Measurements on Sr4Ti3O10 (I4/mmm) find an electronic permittivity of 4.7 (powder, infrared reflectivity fit). With HSE06, we obtain for Sr4Ti3O10 (space group I4/mmm) an ε_inf of 4.65, a lowest optical phonon frequency at Γ of 18 cm-1 and a top of the phonon spectrum at Γ with the LO–TO correction applied of 761 cm-1.
With HSEsol, we obtain for Mg2CdSe3 (space group Cc) an ε_inf of 4.80, a lowest optical phonon frequency at Γ of 44 cm-1 and a top of the phonon spectrum at Γ with the LO–TO correction applied of 328 cm-1.
With HSE06, on the structure from r2SCAN+U, we obtain for Zn3ScMo2O8 (space group P-1) an ε_inf of 4.80.
With HSE06, on the structure from r2SCAN+U, we obtain for CrFe3O8Zn2 (space group R-3m, rhombohedral) an ε_inf of 4.65.
With r2SCANh, we obtain for Al2S5Zn2 (space group P21, monoclinic) an ε_inf of 4.67, a lowest optical phonon frequency at Γ of 78 cm-1 and a top of the phonon spectrum at Γ with the LO–TO correction applied of 518 cm-1.
Measurements on Sc2O3 (Ia-3) find an electronic permittivity of 4 (from n squared). With PBE0, we obtain for scandia (space group R-3c, rhombohedral) an ε_inf of 4.00, a lowest optical phonon frequency at Γ of 211 cm-1 and a top of the phonon spectrum at Γ with the LO–TO correction applied of 742 cm-1.
Calculations on tritin tetroxide (space group P42/mbc, tetragonal) with r2SCAN yield an ε_inf of 5.15, a lowest optical phonon frequency at Γ of 53 cm-1, a top of the phonon spectrum at Γ with the LO–TO correction applied of 622 cm-1 and an average frequency ω_avg of the polar lattice vibrations of 177 cm-1.
Calculations on h-ferroferric oxide (space group Cmcm, orthorhombic) with HSE06, on the structure from r2SCAN+U yield an ε_inf of 7.10.
When GaP (F-43m) is measured, the electronic permittivity is 9.1 (300 K). Calculations on zinc-blende GaP (space group F-43m) with r2SCANh yield an ε_inf of 8.88, a lowest optical phonon frequency at Γ of 364 cm-1 and a top of the phonon spectrum at Γ with the LO–TO correction applied of 403 cm-1.
Calculations on PrLuO3 (space group Pnma) with r2SCANh yield an ε_inf of 4.12, a lowest optical phonon frequency at Γ of 70 cm-1 and a top of the phonon spectrum at Γ with the LO–TO correction applied of 646 cm-1.
As measured, V2O5 (Pmmn) has an electronic permittivity of 4. With r2SCAN+U, we obtain for α-vanadium(V) oxide an ε_inf of 4.93, a lowest optical phonon frequency of 66 cm-1, a top of the phonon spectrum at Γ with the LO–TO correction applied of 1110 cm-1 and a 1/ε∞ − 1/ε_0 of 0.140.
With r2SCAN, we obtain for lithium zinc germanate (space group Pc, monoclinic) an ε_inf of 3.10.
With r2SCAN, we obtain for pyrochlore Bi2Sn2O7 (space group Fd-3m) an ε_inf of 5.39, a lowest optical phonon frequency at Γ of -77 cm-1 and a top of the phonon spectrum at Γ with the LO–TO correction applied of 714 cm-1.
Calculations on BaF4OTi (space group Pbcn, orthorhombic) with HSE06 yield an ε_inf of 2.74, a lowest optical phonon frequency at Γ of -265 cm-1 and a top of the phonon spectrum at Γ with the LO–TO correction applied of 817 cm-1.
Calculations on corundum-type vanadium(III) oxide with HSE06, on the structure from r2SCAN+U yield an ε_inf of 5.70.
Calculations on BeCu2SiTe4 (space group I-42m, tetragonal) with r2SCAN yield an ε_inf of 10.71.
With r2SCAN, we obtain for GaAlSb2 (space group P-4m2) an ε_inf of 12.54, a lowest optical phonon frequency at Γ of 65 cm-1, a top of the phonon spectrum at Γ with the LO–TO correction applied of 337 cm-1 and an average frequency ω_avg of the polar lattice vibrations of 246 cm-1.
With r2SCAN, we obtain for SnWO4 (space group Pna21) an ε_inf of 6.38, a lowest optical phonon frequency of 17 cm-1 and a top of the phonon spectrum at Γ with the LO–TO correction applied of 974 cm-1.
When LiNbO3 (R3c) is measured, the electronic permittivity is 4.5 (single crystal, at 1060 nm, square of refractive index at 1.06 um). With r2SCANh, we obtain for ilmenite-type LN (space group R-3, rhombohedral) an ε_inf of 3.99, a lowest optical phonon frequency at Γ of 176 cm-1 and a top of the phonon spectrum at Γ with the LO–TO correction applied of 841 cm-1.
Calculations on AsKSn (space group P63mc, hexagonal) with r2SCAN yield an ε_inf of 8.81, a lowest optical phonon frequency at Γ of 37 cm-1, a top of the phonon spectrum at Γ with the LO–TO correction applied of 220 cm-1 and an average frequency ω_avg of the polar lattice vibrations of 133 cm-1.
With r2SCANh, we obtain for zircon-type LuVO4 (space group I41/amd) an ε_inf of 3.94, a lowest optical phonon frequency at Γ of 100 cm-1 and a top of the phonon spectrum at Γ with the LO–TO correction applied of 992 cm-1.
Calculations on GeIn2Na2Se6 (space group Cc, monoclinic) with r2SCAN yield an ε_inf of 5.28.
With PBEsol+U, on the structure from r2SCAN+U, we obtain for CaF9KV2 (space group C2221, orthorhombic) an ε_inf of 2.44.
Calculations on wolframite indium tantalate (space group P2/c, monoclinic) with HSE06 yield an ε_inf of 4.24, a lowest optical phonon frequency at Γ of 109 cm-1 and a top of the phonon spectrum at Γ with the LO–TO correction applied of 831 cm-1.